Computed values

film of a-Al₂Zr₂O₇ on GaN by DFT-r2SCAN (remark: a learned potential made the glass) -> insulator density 4.21 g/cm^3, ion-clamped dielectric constant of the insulator 3.60
V(110) on ThO2(110) (fluorite structure) by r²SCAN+rVV10 (remark: this method failed a lab check: a work of adhesion's change between two substrates) -> ideal work of separation (W_sep) 1.82 J m-2, work of adhesion (lesser of the work of separation and twice the metal surface energy) 1.82 J m-2, Young's contact angle 112 °
PtCoO₂ (011̄2)/SnO₂ (100) junction, coincidence cell 4 by r²SCAN+rVV10 (remark: this method failed a lab check: work of separation) -> separation work 1.37 J m-2
perovskite CaSnO₃ (001)/Ga₂AsP (112) [zincblende (110)] interface, coincidence cell 4 by r²SCAN+rVV10 with HSE06 band edges -> ΔE_v (CaSnO₃ relative to Ga₂AsP) -3.41 eV, ΔE_c (CaSnO₃ relative to Ga₂AsP) -0.958 eV
Pm-3m KMgF3(100) on Pca21 CoAsS(010) by r²SCAN+rVV10 with HSE06 band edges -> ΔE_v (KMgF₃ relative to CoAsS) -2.75 eV, ΔE_c (KMgF₃ relative to CoAsS) 5.27 eV
MgF₂ (100)/XeF₂ (110) junction by r²SCAN+rVV10 -> separation work 0.313 J m-2, closest atomic contact across the interface 2.11 Å, interfacial dipole energy 1.62 eV
Pnma YF3(010) on I-42d CuGaS2(110) by r²SCAN+rVV10 -> separation work 0.269 J m-2, closest atomic contact across the interface 1.89 Å, interfacial dipole energy -0.374 eV
P6/mmm ScB2(10-11) on P63/mmc Ti2AlC(0001) by r²SCAN+rVV10 -> separation work 3.66 J m-2, closest atomic contact across the interface 2.22 Å, contact potential difference (CPD) -1.01 eV
Ti-terminated Ti₂AlC (0001) (211 MAX structure)–Ag (001) interface by r²SCAN+rVV10 -> ideal work of separation (W_sep) 3.10 J m-2, work of adhesion (lesser of the work of separation and twice the metal surface energy) 2.59 J m-2, Young's contact angle 0 °, interlayer distance at the interface 2.30 Å
Pnma P2O5(100) on P43212 ZnP2(001) by r²SCAN+rVV10 with HSE06 band edges -> ΔE_v (P₂O₅ relative to ZnP₂) -5.76 eV, ΔE_c (P₂O₅ relative to ZnP₂) -0.275 eV
W₂B (space group I4/mcm, tetragonal) by DFT-PBEsol -> V/N 12 A^3/atom [experiment: volume 12.26 Å³/atom (diffraction)]
InₓGa₁₋ₓAs (x = 0.25)/In₀.₆₈₇₅Ga₀.₃₁₂₅As₀.₂₅P₀.₇₅ interface, coherently strained to (001)-oriented In₀.₂₅Ga₀.₇₅As by HSE06 with spin–orbit coupling -> ΔE_c (In₀.₆₈₇₅Ga₀.₃₁₂₅As₀.₂₅P₀.₇₅ relative to In₀.₂₅Ga₀.₇₅As) 0.148 eV, ΔE_v (In₀.₂₅Ga₀.₇₅As relative to In₀.₆₈₇₅Ga₀.₃₁₂₅As₀.₂₅P₀.₇₅) 0.288 eV, calculated bandgap of In₀.₂₅Ga₀.₇₅As 0.883 eV, calculated bandgap of In₀.₆₈₇₅Ga₀.₃₁₂₅As₀.₂₅P₀.₇₅ 1.32 eV
α-W (110)/cubic HfO₂ (111) junction by r²SCAN+rVV10 -> closest atomic contact across the interface 2.16 Å, interfacial dipole energy 1.12 eV
YRe₄Si₂ (space group Cmmm, orthorhombic) by DFT-r2SCAN -> V/N 17 A^3/atom
YPO₄ (100) (zircon structure)–Ni (001) interface by r²SCAN+rVV10 with HSE06 band edges -> Schottky barrier to the conduction band 3.70 eV
film of AlTi on a-HfO₂ by DFT-r2SCAN (remark: a learned potential made the glass) -> Φ_m,vac (separated metal slab) 3.81 eV, work of separation with slabs frozen at the interface geometry 2.50 J m-2
Ge/Si₁₋ₓGeₓ (x = 0.3125) interface, coherently strained to (001)-oriented Si₀.₃₇₅Ge₀.₆₂₅ by HSE06 with spin–orbit coupling -> ΔE_c (Si₀.₆₈₇₅Ge₀.₃₁₂₅ relative to Ge) -0.450 eV, ΔE_v (Ge relative to Si₀.₆₈₇₅Ge₀.₃₁₂₅) 0.570 eV, calculated bandgap of Ge 0.695 eV, calculated bandgap of Si₀.₆₈₇₅Ge₀.₃₁₂₅ 0.814 eV
In (001)/NaBr (100) junction by r²SCAN+rVV10 -> closest atomic contact across the interface 3.36 Å, interfacial dipole energy 0.344 eV
P4/mmm TiAl(101) on Fm-3m CaO(100) by r²SCAN+rVV10 -> closest atomic contact across the interface 1.89 Å, interfacial dipole energy 2.83 eV
monolayer MoTe2 on TaN(100) by r²SCAN+rVV10 with HSE06 band edges (remark: this method failed a lab check: a barrier's change between two contacts, against spectra) -> Schottky barrier to the conduction band 0.463 eV, Schottky barrier to the valence band 0.913 eV
CdTe (100)/TeO₂ (101) junction by r²SCAN+rVV10 -> separation work 0.412 J m-2, closest atomic contact across the interface 2.21 Å, interfacial dipole energy 0.344 eV
AlB2-type YSi₂ (101̄1)/InGaN₂ (100) [wurtzite (11-20)] junction, coincidence cell 2 by r²SCAN+rVV10 -> closest atomic contact across the interface 1.76 Å, interfacial dipole energy 0.216 eV
ZnₓCd₁₋ₓSe (x = 0.125)/Cd₀.₁₂₅Mg₀.₈₇₅Se₀.₈₁₂₅Te₀.₁₈₇₅ interface, coherently strained to (001)-oriented Zn₀.₁₂₅Cd₀.₈₇₅Se by HSE06 with spin–orbit coupling -> ΔE_c (Cd₀.₁₂₅Mg₀.₈₇₅Se₀.₈₁₂₅Te₀.₁₈₇₅ relative to Zn₀.₁₂₅Cd₀.₈₇₅Se) 0.998 eV, ΔE_v (Zn₀.₁₂₅Cd₀.₈₇₅Se relative to Cd₀.₁₂₅Mg₀.₈₇₅Se₀.₈₁₂₅Te₀.₁₈₇₅) 0.327 eV, calculated bandgap of Zn₀.₁₂₅Cd₀.₈₇₅Se 1.45 eV, calculated bandgap of Cd₀.₁₂₅Mg₀.₈₇₅Se₀.₈₁₂₅Te₀.₁₈₇₅ 2.77 eV
hexagonal MoS₂ (0001)/WSe₂ (0001) interface by r²SCAN+rVV10 with HSE06 band edges -> ΔE_v (MoS₂ relative to WSe₂) -0.580 eV, ΔE_c (MoS₂ relative to WSe₂) -0.549 eV [experiment: the interface of WSe2 with MoS2: valence band offset 0.83 eV (WSe2's edge is the higher, monolayer heterobilayer with finite twist angle, at K, micro-XPS with STM/STS), conduction band offset 0.76 eV (WSe2's edge is the higher, monolayer heterobilayer with finite twist angle, at K, micro-XPS with STM/STS)]
WMo3Si8 (space group P4/mmm), partner: SrTiO3(001), face: (0 0 1) by r²SCAN+rVV10 -> interfacial adhesion work with SrTiO₃(001) computed using r2SCAN+rVV10 1.51 J m-2
Nb (110)/CdF₂ (110) junction, coincidence cell 2 by r²SCAN+rVV10 -> closest atomic contact across the interface 2.13 Å, interfacial dipole energy 0.933 eV
NbW₉(12̄0) slab (space group P1̄, triclinic) by DFT-r2SCAN -> work function φ 4.8 eV
MoP (101̄0)/AlGaN₂ (010) [wurtzite (10-10)] junction by r²SCAN+rVV10 (remark: this method failed a lab check: work of separation) -> separation work 1.78 J m-2
IrO₂ (100)/Li₂Te (111) junction, coincidence cell 3 by r²SCAN+rVV10 -> closest atomic contact across the interface 1.73 Å, interfacial dipole energy 2.38 eV
Fm-3m AcH2(111) on Fm-3m SrF2(111) by r²SCAN+rVV10 -> closest atomic contact across the interface 2.51 Å, interfacial dipole energy 0.645 eV
Ag₂O (110)/CuInSe₂ (110) junction by r²SCAN+rVV10 -> separation work 1.08 J m-2, closest atomic contact across the interface 2.05 Å, interfacial dipole energy 0.0325 eV
CuInS₂ (101)/PbS (110) interface by r²SCAN+rVV10 with HSE06 band edges -> ΔE_v (CuInS₂ relative to PbS) -0.193 eV, ΔE_c (CuInS₂ relative to PbS) 0.552 eV